DFT results

According to DFT-PBE, CuMnO2 (C2/m) (-0.75% uniaxial strain along [010]) has a largest atomic spin magnetic moment of 3.629 Bohr magnetons. Measurements on CuMnO2 (C2/m) find an ordered moment of 3.03 μB (for Mn, roughly, at 4 K, by neutron diffraction, on a powder).